Computed values

Experiment gives Li2HfF6 (P-31m) a volume of 11.06 Å³/atom (293 K, diffraction). Li₂HfF₆ (P3̄1m, no. 162) was studied in SevenNet-l3i5 (machine-learned potential), where its cell volume per atom equals 11.4 A^3/atom.